Computed values

At the HSE06 hybrid DFT level, Li₄CaN₃H₃ (Imm2) shows a computed smallest direct gap of 3.74 eV.

At the HSE06 hybrid DFT level, S₃O₈ (Cm) shows a computed smallest direct gap of 6.61 eV.

According to HSE06 hybrid DFT, 2H-tin disulfide (P3̄m1) has a computed smallest direct gap of 2.74 eV. In experiments on it, the smallest direct gap is 2.88 eV (CdI2 type, single crystal, forbidden direct transitions, optical absorption).

According to HSE06 hybrid DFT, CsBaIrH₆ (F4̄3m) has a computed smallest direct gap of 4.24 eV.

At the HSE06 hybrid DFT level, niobium dioxide chloride (Ama2) shows a computed smallest direct gap of 3.84 eV.

According to HSE06 hybrid DFT, rubidium calcium bromide (Pnma) has a computed smallest direct gap of 5.87 eV.

At the r2SCAN meta-GGA level, elpasolite CLYC shows a computed smallest direct gap of 5.46 eV. In experiments on it, the band gap is 7.5 eV (estimate from optical spectroscopy).

At the HSE06 hybrid DFT level, half-Heusler ThRhSb shows a computed smallest direct gap of 1.65 eV.

According to HSE06 hybrid DFT, Ag2SrSiTe4 (I222) has a computed smallest direct gap of 0.12 eV.

At the HSE06 hybrid DFT level, rubidium arsenide (P6₃/mmc) shows a computed smallest direct gap of 0.50 eV.

According to HSE06 hybrid DFT, TlRa2NbO6 (Fm-3m) has a computed smallest direct gap of 3.72 eV, a crystallographic density D_x of 9.21 g/cm³ and a decomposition energy (negative if stable) of -28 meV atom⁻¹.

At the HSE06+D3 level, HfGeTe4 (Cmc21) shows a computed smallest direct gap of 0.65 eV, a crystallographic density D_x of 7.76 g/cm³ and a decomposition energy (negative if stable) of -25 meV atom⁻¹. In the lab, it shows a density of 7.35 g/cm³ (orthorhombic, 113 K, X-ray density).

At the HSE06 hybrid DFT level, TlIn5S8 (Cm) shows a computed smallest direct gap of 2.62 eV.

According to HSE06 hybrid DFT, GeSbSe2Br (R3m) has a computed smallest direct gap of 0.82 eV and a computed band gap including spin-orbit coupling of 0.53 eV.

At the r2SCAN+rVV10 level, Li₂HgOBr₂ (Cmc2₁) shows a computed smallest direct gap of 2.94 eV.

At the HSE06 hybrid DFT level, NaBa2H2I3 (I4/mmm) shows a computed smallest direct gap of 3.82 eV.

At the HSE06 hybrid DFT level, NaAuBr₂ (Pmmn) shows a computed smallest direct gap of 4.14 eV, a crystallographic density D_x of 4.96 g/cm³ and a decomposition energy (negative if stable) of 42 meV atom⁻¹.

At the HSE06 hybrid DFT level, tetragonal scheelite erbium niobate (remark: 4f levels left out) shows a computed smallest direct gap of 5.70 eV.

According to HSE06 hybrid DFT, Rb2SrBeI6 (C2/c) has a computed smallest direct gap of 4.81 eV.

At the HSE06 hybrid DFT level, zinc silicate phase II shows a computed smallest direct gap of 4.81 eV. In experiments on Zn2SiO4 (willemite, R-3), the band gap is 5.4 eV.

According to HSE06 hybrid DFT, PbHg₂Br₃Cl₃ (R3) has a computed smallest direct gap of 2.25 eV.

At the HSE06 hybrid DFT level, CaF2 (Pnma) shows a computed smallest direct gap of 10.02 eV. Measurements on CaF2 (fluorite, Fm-3m) find a smallest direct gap of 11.7 eV (single crystal, Γ15-Γ1 interband transition, above exciton peak, reflection spectra).

At the HSE06 hybrid DFT level, LaBiO₃ (P2₁/c) shows a computed smallest direct gap of 4.48 eV.

At the HSE06 hybrid DFT level, In3IBr2 (Cmcm) shows a computed smallest direct gap of 1.70 eV.